First-principles data

rhombohedral ordered Mg0.2Cd0.4Hg0.4S (R3m); PET-OMat-S (machine-learned potential); formation energy -0.59 eV atom⁻¹
Zn4SSe3 (P3m1); MS-PBEl (remark: doubtful: it includes the strain energy of another functional's geometry); formation energy -0.66 eV atom⁻¹
HfZrMoCu (P4mm); SCAN; formation energy -0.16 eV atom⁻¹
tetragonal YZn2Ga2 (I4/mmm); N12; formation energy -0.46 eV atom⁻¹
hexagonal Ni6Ge2Si (P-62m); MACE-MPA-0 (machine-learned potential); formation energy -0.40 eV atom⁻¹
cubic ScAgZn2 (Fm-3m); HSE06 hybrid DFT (remark: doubtful: it includes the strain energy of another functional's geometry); formation energy -0.27 eV atom⁻¹
SnSi5As8 (Pm); r2SCAN+SOC; formation energy 0.10 eV atom⁻¹
trigonal MnTe2 (P-3m1); BEEF-vdW; formation energy -0.24 eV atom⁻¹ [experimental value: MnTe2 (Pa-3): formation enthalpy -124.7 kJ/mol (powder, 298 K, EMF with liquid electrolyte)]
rhombohedral BaGa2PbO6 (R-3); r2SCAN+rVV10; formation energy -2.00 eV atom⁻¹
hexagonal LiBaSb (P63/mmc); HSE06 hybrid DFT; formation energy -1.11 eV atom⁻¹
rhombohedral Ga4PBi3 (R3m); PET-MAD-S 1.6 (machine-learned potential); formation energy -0.05 eV atom⁻¹
orthorhombic Na2HgBr3Cl (Amm2); DFT-LDA; formation energy -1.42 eV atom⁻¹
tetragonal MnPt5Fe2 (I4/mmm); BEEF-vdW (remark: not the ground state); formation energy -0.23 eV atom⁻¹
tetragonal VPd2Au (P4/mmm); r2SCAN meta-GGA; formation energy -0.21 eV atom⁻¹
cubic LaNi4Ag (F-43m); r2SCAN meta-GGA; formation energy -0.15 eV atom⁻¹
SrAlSn3 (I4mm); HSE06 hybrid DFT (remark: doubtful: it includes the strain energy of another functional's geometry); formation energy -0.23 eV atom⁻¹